First-principles data

According to r²SCAN+D3(BJ), Te4Sb3AsCl4 (No. 8) has a calculated smallest direct gap of 0.832 eV.

According to PBEsol, NiAs-type magnesium telluride (+1.5% (0001) biaxial strain, out-of-plane dimension fixed) has an energy relative to the unstrained cell of 4.174 meV/atom and a mean in-plane stress, positive in tension of 1.675 GPa.

At the PBEsol+U level, zinc aluminum selenide (ZnAl2Se4) (No. 121) ((110) in-plane biaxial strain of -1%) shows an energy relative to the unstrained cell of 1.657 meV/atom and a mean in-plane stress, positive in tension of -1.081 GPa.

At the SOGGA level, Nb2WCN2 (No. 38) ([010]–[001] shear strain: +1.5%) shows a density of states within about 0.2 eV of the Fermi level of 0.180 states/eV per atom, an energy relative to the unstrained cell of 1.464 meV/atom and a shear stress of 3.017 GPa.

At the rev-vdW-DF2 level, CsAg2RhF6 (R-3) (+0.8% uniaxial strain along [11-20]) shows a calculated smallest direct gap of 1.593 eV.

At the PET-OMAD-S+D3(BJ) (machine-learned potential) level, SrB2Te4 (Cccm) shows a shear modulus (Hill average) of 22.98 GPa, a Young's modulus (Hill average) of 57.12 GPa, a Poisson's ratio (Hill average) of 0.243, a longitudinal speed of sound in a polycrystal of 3.435 km/s, a transverse speed of sound in a polycrystal of 2.001 km/s and an elastic Debye temperature of 224.2 K.

According to r2SCAN, TiAl3-type TaPd3 (uniaxially strained by +1.2% along [100]) has a lowest optical phonon at the zone centre (negative if imaginary) of 122.1 cm⁻¹.

According to RS-DDH, Ba2HfZrN4 (barium hafnium zirconium nitride) (No. 82) has a calculated band gap of 3.29 eV.

According to LDA, CdHgSe2 (cadmium mercury selenide) (No. 115) (remark: doubtful: it includes the strain energy of another functional's geometry) has an energy of mixing from CdSe and HgSe in the F-43m structure of 3.897 meV/atom.

At the optB88-vdW level, the Sc-Rh-Cu-Mg compound ScRhCuMg (No. 216) shows a volume of 16.2 Å³/atom.

According to HSE06+D3(BJ), NbPtS2Se2 (P-3m1) has a bulk modulus of 55 GPa.

At the LDA level, VInSbF6 (No. 143) shows a largest spin moment on one atom of 2.293 μB.

According to HSE06, D022 tantalum trialuminide ((100) in-plane biaxial strain of -0.5%) has a density of states within about 0.2 eV of the Fermi level of 0.106 states/eV per atom, an energy relative to the unstrained cell of 0.743 meV/atom and a mean in-plane stress, positive in tension of -1.549 GPa.

According to PBEsol, TiCo2Ge (titanium cobalt germanide) (No. 225) has a density of states within about 0.2 eV of the Fermi level of 0.419 states/eV per atom, a mean Fermi velocity of 2.534 10⁵ m/s, a spin polarisation near the Fermi level of 22.93 % and a largest spin moment on one atom of 1.010 μB.

At the PET-OMAD-S (machine-learned potential) level, Ta2Si (I4/mcm) (+1.2% biaxial strain in the (110) plane) shows an energy relative to the unstrained cell of 4.618 meV/atom and a mean in-plane stress, positive in tension of 3.819 GPa.

According to MACE-MPA-0 (machine-learned potential), Y2InCu3O6 (C2/m) has a bulk modulus of 112 GPa.

According to HSEsol+SOC, ZnSnAsSb (No. 160) has a calculated smallest direct gap of 0.342 eV.

According to r²SCAN-L, Ir3Pb2Al (P4/mmm) has a volume of 17.6 Å³/atom.

According to PBEsol, Ta5NbSi4 (tantalum niobium silicide) (No. 83) has a volume of 15.5 Å³/atom.

According to HSE06, hcp iron (No. 194) ((11-20) in-plane biaxial strain of +0.75%) has a volume of 9.7 Å³/atom. Measurements on unstrained Fe (Im-3m) find a volume of 11.78 Å³/atom (diffraction).

According to LDA, MgBiAsO4 (Cm) (remark: doubtful: it includes the strain energy of another functional's geometry) has a formation energy of -1.87 eV/atom.

At the HSE06 level, Sn2SeS3 (R-3m) (+2.4% biaxial strain in the (0001) plane) shows a calculated smallest direct gap of 1.532 eV.

According to PBEsol, Ti2GaN (titanium gallium nitride) (No. 166) (remark: without LO-TO splitting) has a highest zone-center phonon frequency of 615 cm-1.

According to r2SCAN, NaRbBi2Se4 (sodium rubidium bismuth selenide) (No. 5) (fixed NaRbBi2S4 cell) has a lowest optical phonon at the zone centre (negative if imaginary) of 27.55 cm⁻¹.